First-principles data

TcPt3O6 (space group Cmmm), +3% biaxial strain in the (010) plane by PBEsol -> density of states within about 0.2 eV of the Fermi level 0.427 states/eV per atom, energy relative to the unstrained cell 22.24 meV/atom, mean in-plane stress, positive in tension 10.74 GPa
LiBi4Nb3O14 (space group C2/c), +1.5% shear strain between [001] and [010] by HSE06 -> theoretical band gap 4.09 eV [observed: unstrained LiBi4Nb3O14 (C2/c): band gap = 3.0 eV (UV-visible spectra)]
Bi2S3 (space group P31c) by PBEsol -> electron effective mass 0.22 m_e [observed: Bi2S3 (Pnma): electron mass = 0.76 m_e (polycrystal, 3.4e+19 carriers per cm³, 295 K)]
V2ClI5 (space group Amm2) by PBEsol+DMFT -> largest lasting moment of a d shell in the paramagnet 2.092 μB, largest instantaneous moment of a d shell 2.443 μB
Pd4RuTa (space group F-43m) by PBEsol -> elastic constant C44 89.13 GPa, largest spin moment on one atom 0.712 μB, Poisson's ratio (Hill average) 0.331, longitudinal speed of sound in a polycrystal 5.181 km/s, transverse speed of sound in a polycrystal 2.607 km/s, elastic Debye temperature 351.6 K
AlW8 (space group Immm) by TM -> volume 15.7 Å³/atom
Zr2NbSe2Te4 (space group P3m1) by r²SCAN+D3(BJ) -> density 6.335 g/cm³, mean distance to the nearest neighbour 2.796 Å, lattice constant a 3.801 Å, mean distance from the Zr site to its 6 nearest neighbours 2.786 Å
C12H4I4O2S4 (space group P-1), 1.5 GPa by r²SCAN+D3(BJ) -> volume 15.5 Å³/atom [observed: C12H4I4O2S4 (P-1) at ambient pressure: volume = 17.76 Å³/atom (300 K, diffraction)]
IrSi2 (space group C2/m) by LDA -> density of states within about 0.2 eV of the Fermi level 0.305 states/eV per atom
TiHf2S5Se (space group Cm) by rev-vdW-DF2 (remark: doubtful) -> electron effective mass 0.55 m_e
SrGe2P2 (space group R-3m) by r²SCAN -> theoretical band gap 0.00 eV
sigma-AlTa2 (space group P42/mnm), ε_[100] = +0.5%, uniaxial by PET-MAD-S 1.6 (machine-learned potential) -> volume 17.0 Å³/atom